- Ba2SrPbHf4O12 (I4/mmm), -1.6% uniaxial strain along [100]: r²SCAN c-axis lattice parameter 16.59 Å, mass density 8.711 g cm⁻³, average nearest-neighbor distance 2.224 Å, min. Ba–1NN distance 2.879 Å, maximum distance from Ba to its first-shell neighbors 2.954 Å, mean lateral strain ε_lat 0.431 %
- trigonal Ta2Mo2Se5Te3 (P3m1): PBE+D3(BJ) (remark: doubtful) c-axis lattice parameter 26.20 Å
- 4H-germanium, -1.5% biaxial strain parallel to (10-10): GGA-PBEsol c-axis lattice parameter 12.96 Å, mass density 5.366 g cm⁻³, average nearest-neighbor distance 2.436 Å, min. Ge–1NN distance 2.430 Å, maximum distance from Ge to its first-shell neighbors 2.454 Å, strain component in the direction normal to (10-10) 0.754 % [experiment: unstrained Ge (4-layer polytype, P63/mmc): a = 3.99, c = 13.107 Å (powder X-ray diffraction refinement); unstrained Ge (fcc, Fd-3m): density 5.32 g/cm³ (293 K)]
- Pb2SnNb3O9 (P-3m1), +1% uniaxial strain along [11-20]: GGA-PBEsol c-axis lattice parameter 6.914 Å, mass density 8.053 g cm⁻³, average nearest-neighbor distance 2.175 Å, min. O–1NN distance 2.015 Å, maximum distance from O to its first-shell neighbors 2.019 Å, mean lateral strain ε_lat -0.449 %
- Ge4SSeTe2 (Pm), at 4.5 GPa: rev-vdW-DF2 c-axis lattice parameter 10.80 Å, mass density 6.083 g cm⁻³, average nearest-neighbor distance 2.603 Å, min. Te–1NN distance 2.733 Å, change in cell volume -12.01 %
- rhombohedral Co4NiSi10 (R-3m), +0.8% biaxial strain parallel to (10-10): LDA c-axis lattice parameter 46.14 Å, mass density 5.141 g cm⁻³, average nearest-neighbor distance 2.275 Å, min. Si–1NN distance 2.256 Å, maximum distance from Si to its first-shell neighbors 2.656 Å, strain component in the direction normal to (10-10) -0.705 %
- LiSr4Mg (I422), +1.5% biaxial strain in the (100) plane: GGA-PBEsol c-axis lattice parameter 7.039 Å, mass density 2.453 g cm⁻³, average nearest-neighbor distance 3.596 Å, min. Sr–1NN distance 3.634 Å, maximum distance from Sr to its first-shell neighbors 4.588 Å, strain component in the direction normal to (100) -1.866 %
- tetragonal Ba2Zr6BCl17 (I4/m), -2.4% biaxial strain parallel to (110): GGA-PBEsol c-axis lattice parameter 9.610 Å, mass density 3.832 g cm⁻³, average nearest-neighbor distance 2.515 Å, min. Zr–1NN distance 2.277 Å, maximum distance from Zr to its first-shell neighbors 2.645 Å, strain component in the direction normal to (110) 1.220 % [experiment: unstrained Ba2Zr6BCl17 (I4/m): a = 11.473, c = 9.881 Å (diffraction)]
- tetragonal Hf4Zr3C3N4 (I4mm), +2% [100] uniaxial strain: GGA-PBE c-axis lattice parameter 32.23 Å, mass density 10.32 g cm⁻³, average nearest-neighbor distance 2.286 Å, min. C–1NN distance 2.259 Å, maximum distance from C to its first-shell neighbors 2.323 Å, mean lateral strain ε_lat -0.427 %
- rhombohedral PbCdTe2 (R-3m), +0.5% biaxial strain parallel to (11-20): GGA-PBEsol c-axis lattice parameter 21.54 Å, mass density 7.955 g cm⁻³, average nearest-neighbor distance 3.056 Å, min. Te–1NN distance 3.007 Å, maximum distance from Te to its first-shell neighbors 3.210 Å, strain component in the direction normal to (11-20) -0.486 %
- tetragonal GaZn2 (I4/mmm): GGA-PBEsol (remark: doubtful) c-axis lattice parameter 11.88 Å
- wurtzite InSb (P63mc), -1% biaxial strain in the (10-10) plane: GGA-PBE c-axis lattice parameter 7.623 Å, mass density 5.449 g cm⁻³, average nearest-neighbor distance 2.858 Å, min. Sb–1NN distance 2.858 Å, maximum distance from Sb to its first-shell neighbors 2.867 Å, strain component in the direction normal to (10-10) 0.728 % [experiment: InSb (P63mc): a = 4.571, c = 7.522 Å (nanostructure, X-ray diffraction); unstrained InSb (F-43m): density 5.8 g/cm³]
- LaZnPO (P4/nmm), -0.5% biaxial strain in the (100) plane: GGA-PBE c-axis lattice parameter 8.907 Å, mass density 5.740 g cm⁻³, average nearest-neighbor distance 2.428 Å, min. O–1NN distance 2.367 Å, maximum distance from O to its first-shell neighbors 2.376 Å, strain component in the direction normal to (100) 0.244 % [experiment: unstrained LaZnPO (P4/nmm): a = 4.04, c = 8.91 Å]
- trigonal AuSbTe2 (P3m1): GGA-PBEsol (remark: doubtful) c-axis lattice parameter 7.696 Å
- sudburyite (PdSb) (P63/mmc), +4.5% biaxial strain in the (10-10) plane: GGA-PBE c-axis lattice parameter 5.947 Å, mass density 8.697 g cm⁻³, average nearest-neighbor distance 2.779 Å, min. Sb–1NN distance 2.779 Å, maximum distance from Sb to its first-shell neighbors 2.823 Å, strain component in the direction normal to (10-10) -5.414 % [experiment: unstrained PdSb (NiAs type, P63/mmc): a = 4.07, c = 5.582 Å; unstrained PdSb (sudburyite, P63/mmc): density 9.41 g/cm³ (calculated from X-ray cell)]
- W3ReSe8 (P-6m2), -0.8% uniaxial strain along [11-20]: PBE+D3(BJ) c-axis lattice parameter 25.52 Å, mass density 9.666 g cm⁻³, average nearest-neighbor distance 2.529 Å, min. Se–1NN distance 2.524 Å, maximum distance from Se to its first-shell neighbors 2.536 Å, mean lateral strain ε_lat 0.128 %
- tetragonal Ba3ZrTi2O9 (P4mm), -1.2% [100] uniaxial strain: GGA-PBEsol c-axis lattice parameter 12.21 Å, mass density 6.210 g cm⁻³, average nearest-neighbor distance 2.135 Å, min. Ti–1NN distance 1.855 Å, maximum distance from Ti to its first-shell neighbors 2.099 Å, mean lateral strain ε_lat 0.430 %
- CdFeC2O6 (R-3): GGA-PBEsol (remark: doubtful) c-axis lattice parameter 15.59 Å, average distance from the Fe site to its 6 nearest neighbors 2.111 Å
- tetragonal Ba2Zn3As2O2 (I4/mmm), +1.5% biaxial strain parallel to (100): GGA-PBEsol c-axis lattice parameter 19.81 Å, mass density 6.321 g cm⁻³, average nearest-neighbor distance 2.424 Å, min. O–1NN distance 2.054 Å, maximum distance from O to its first-shell neighbors 2.106 Å, strain component in the direction normal to (100) -0.997 % [experiment: unstrained Ba2Zn3As2O2 (I4/mmm): c = 19.713 Å]
- glaserite-type K3NaCr2O8, -1% biaxial strain parallel to (10-10): GGA-PBEsol c-axis lattice parameter 7.410 Å, mass density 2.851 g cm⁻³, average nearest-neighbor distance 1.907 Å, min. Cr–1NN distance 1.626 Å, maximum distance from Cr to its first-shell neighbors 1.655 Å, strain component in the direction normal to (10-10) 0.681 % [experiment: unstrained K3NaCr2O8 (hexagonal, P-3m1): density 2.767 g/cm³; unstrained K3NaCr2O8 (P-3m1): a = 5.857, c = 7.521 Å (X-ray diffraction)]
- tetragonal TaNbCo6 (P4/mmm), +2.4% biaxial strain parallel to (100): GGA-PBE c-axis lattice parameter 7.437 Å, mass density 10.62 g cm⁻³, average nearest-neighbor distance 2.570 Å, min. Ta–1NN distance 2.570 Å, maximum distance from Ta to its first-shell neighbors 2.629 Å, strain component in the direction normal to (100) -2.263 %
- tetragonal Zn5S2Se3 (I-4m2), +1% biaxial strain parallel to (100): GGA-PBE c-axis lattice parameter 28.36 Å, mass density 4.637 g cm⁻³, average nearest-neighbor distance 2.425 Å, min. S–1NN distance 2.388 Å, maximum distance from S to its first-shell neighbors 2.401 Å, strain component in the direction normal to (100) -0.669 %
- trigonal MoSiC2 (P3m1), +1.6% biaxial strain parallel to (10-10): LDA c-axis lattice parameter 11.09 Å, mass density 5.418 g cm⁻³, average nearest-neighbor distance 1.909 Å, min. C–1NN distance 1.865 Å, maximum distance from C to its first-shell neighbors 2.118 Å, strain component in the direction normal to (10-10) -1.351 %
- C14 ScFe2 (P63/mmc), -3% biaxial strain in the (10-10) plane: GGA-PBEsol c-axis lattice parameter 7.684 Å, mass density 6.775 g cm⁻³, average nearest-neighbor distance 2.477 Å, min. Fe–1NN distance 2.301 Å, maximum distance from Fe to its first-shell neighbors 2.467 Å, strain component in the direction normal to (10-10) 2.268 % [experiment: ScFe2 (P63/mmc): a = 4.954, c = 8.104 Å (powder, energy-dispersive XRD at zero pressure)]
- tetragonal chromium vanadate (P-42_1m), -1.2% biaxial strain parallel to (100): GGA-PBE c-axis lattice parameter 5.681 Å, mass density 4.695 g cm⁻³, average nearest-neighbor distance 1.882 Å, min. Cr–1NN distance 1.926 Å, maximum distance from Cr to its first-shell neighbors 1.949 Å, strain component in the direction normal to (100) 1.485 %
- tetragonal Sr2NbTiO6 (P4/mmm), +3% biaxial strain parallel to (100): LDA c-axis lattice parameter 8.087 Å, mass density 5.388 g cm⁻³, average nearest-neighbor distance 2.123 Å, min. O–1NN distance 1.939 Å, maximum distance from O to its first-shell neighbors 2.029 Å, strain component in the direction normal to (100) -1.380 %
- rhombohedral HfZrC2 (R-3m), -1.2% [1-100] uniaxial strain: GGA-PBE c-axis lattice parameter 16.25 Å, mass density 9.592 g cm⁻³, average nearest-neighbor distance 2.319 Å, min. Zr–1NN distance 2.336 Å, maximum distance from Zr to its first-shell neighbors 2.350 Å, mean lateral strain ε_lat 0.254 %
- hexagonal silica (P6_222), +2.4% biaxial strain parallel to (10-10): r²SCAN c-axis lattice parameter 5.677 Å, mass density 2.379 g cm⁻³, average nearest-neighbor distance 1.617 Å, min. O–1NN distance 1.615 Å, maximum distance from O to its first-shell neighbors 1.625 Å, strain component in the direction normal to (10-10) -2.490 % [experiment: unstrained SiO2 (high quartz (hexagonal), P6222): a = 5.01, c = 5.47 Å (high-temperature form); unstrained SiO2 (β-quartz, P6222): density 2.533 g/cm³]
- rhombohedral Zr3NbC4 (R-3m), -1.2% [1-100] uniaxial strain: GGA-PBE c-axis lattice parameter 32.33 Å, mass density 6.896 g cm⁻³, average nearest-neighbor distance 2.296 Å, min. C–1NN distance 2.258 Å, maximum distance from C to its first-shell neighbors 2.352 Å, mean lateral strain ε_lat 0.266 %
- tetragonal Gd2AuSn4 (P-4m2), +2.4% [100] uniaxial strain: GGA-PBEsol c-axis lattice parameter 8.945 Å, mass density 9.124 g cm⁻³, average nearest-neighbor distance 2.953 Å, min. Gd–1NN distance 2.966 Å, maximum distance from Gd to its first-shell neighbors 3.697 Å, mean lateral strain ε_lat -0.899 %
- tetragonal BVO (P4/nbm), +0.8% [100] uniaxial strain: GGA-PBEsol c-axis lattice parameter 4.784 Å, mass density 7.168 g cm⁻³, average nearest-neighbor distance 1.849 Å, min. Bi–1NN distance 2.437 Å, maximum distance from Bi to its first-shell neighbors 2.457 Å, mean lateral strain ε_lat -0.255 % [experiment: unstrained BiVO4 (pucherite, Pbcn): density 6.63 g/cm³ (calculated from unit cell, X-ray)]
- tetragonal Yb2SO (P4/mmm), +2% biaxial strain parallel to (001): GGA-PBE c-axis lattice parameter 5.247 Å, mass density 8.732 g cm⁻³, strain component in the direction normal to (001) -0.480 %